* Y$_3$Ga$_8$ (No. 191), no spin: r2SCAN meta-GGA volume 21.4 Å³ per atom
* NaGa$_2$PTe$_2$ (No. 38): HSEsol volume 26.5 Å³ per atom
* D019 WCo$_3$ (No. 194): DFT (PBE) volume 11.6 Å³ per atom; vs experiment: volume = 11.69 Å³/atom (diffraction)
* MnMoBr$_5$ (No. 20): r2SCAN+U+rVV10 volume 29.4 Å³ per atom
* MoAl$_3$ (No. 71), no spin: r2SCAN meta-GGA volume 14.9 Å³ per atom; vs experiment: MoAl3 (Cm): volume = 15.11 Å³/atom (diffraction)
* Be$_5$Al (No. 216): r2SCAN meta-GGA volume 9.2 Å³ per atom
* Zr$_2$Te$_3$I (No. 164): r2SCAN+rVV10 volume 31.1 Å³ per atom
* PrHBr$_2$ (No. 194): DFT (PBE) volume 28.5 Å³ per atom